BaZn2Ge2 (I4/mmm): theory against experiment

Lattice constant c. Calculations give 10.34 Å with DFT-PBEsol. In the lab it is 10.583 Å (powder, X-ray diffraction).

Lattice constant a. Calculations give 4.498 Å with DFT-PBEsol. Experiment gives 4.533 Å (powder, X-ray diffraction) and 4.527 Å (X-ray diffraction).